Within GGA-PBEsol, T2-Al₂MgC₂ in #164 (-1.2% biaxial strain parallel to (0001)) is found to have a cell volume per atom of 11.2 Å^3/atom. Measurements on unstrained Al2MgC2 (P-3m1) find a volume of 11.49 Å³/atom (298 K, diffraction).
Within GGA-PBEsol, perovskite SrTaNO2 in I4/mcm (+4.5% biaxial strain in the (100) plane) is found to have a calculated bandgap of 0.90 eV. When unstrained SrTaNO2 (perovskite, I4/mcm) is measured, the band gap is 2.2 eV.
Within GGA-PBE, fcc iron in #225 (remark: not the ground state) is found to have a net magnetic moment μ of 1.01 μ_B/atom. In the lab, Fe (fcc, Fm-3m) shows a saturation moment per atom of 2.5 μB (film, metastable fcc, epitaxial, high-spin, lattice constant 3.65 A).
TiSnSrBaO₆ in #47 was studied in LAK (remark: doubtful), where its electron effective mass equals 3.28 m_e.
Within r²SCAN, ZnPbSTe in #160 (remark: doubtful) is found to have a hole effective mass mh* harmonically averaged over directions of 0.372 m_e.
Within optB88-vdW, InGaS2 in P-6m2 (remark: without LO-TO splitting) is found to have a highest Γ-point phonon frequency of 318 cm⁻¹.
Within GGA-PBEsol, K5F3Cl2 in R-3m (at 3 GPa) is found to have a hole effective mass mh* harmonically averaged over directions of 1.996 m_e.
211 MAX phase AlNb₂C was studied in GGA-PBEsol, where its D(E) averaged from about 0.2 eV below to about 0.2 eV above EF equals 0.407 states/eV per atom.